First-principles data

r2SCAN run on HgZn2Se3 (space group Cc, no. 9) finished: volume = 24.7 Å³ per atom
PET-OMat-S (machine-learned potential) run on HfBi2Sb (space group Cmc2_1, no. 36) finished: volume = 27.2 Å³ per atom
r2SCAN run on MoCo2Ni (space group Fmmm) finished: volume = 11.4 Å³ per atom
MACE-MPA-0 (machine-learned potential) run on SrScAs (space group I4/mmm, no. 139) finished: volume = 26.6 Å³ per atom
r2SCAN run on Mg2GeO4 (space group P-3m1, no. 164) finished: volume = 11.0 Å³ per atom; vs experiment: Mg2GeO4 (Fd-3m): volume 10.01 Å³/atom (diffraction)
r2SCAN+SOC run on Pd3CuIn2 (space group P4/mmm, no. 123) finished: volume = 16.0 Å³ per atom
HSE06 run on CuMoO4 (space group Cmcm, no. 63) finished: volume = 13.1 Å³ per atom; vs experiment: CuMoO4 (P-1): volume 12.68 Å³/atom (diffraction)
N12 run on Sn2Ge2STe3 (space group P-1) finished: volume = 27.1 Å³ per atom
rigid-ion Morse (force field) run on TiO2 (space group P6_222, no. 180) finished: volume = 19.2 Å³ per atom; vs experiment: TiO2 (P42/mnm): volume 10.39 Å³/atom (diffraction)
MACE-MPA-0 (machine-learned potential) run on TiSiO4 (space group Pmmm, no. 47) finished: volume = 9.4 Å³ per atom
r2SCAN run on SrBi2HfS4O2 (space group P1, no. 1) finished: volume = 23.9 Å³ per atom
r2SCAN run on La2Ir (space group P-3m1, no. 164) finished: volume = 35.6 Å³ per atom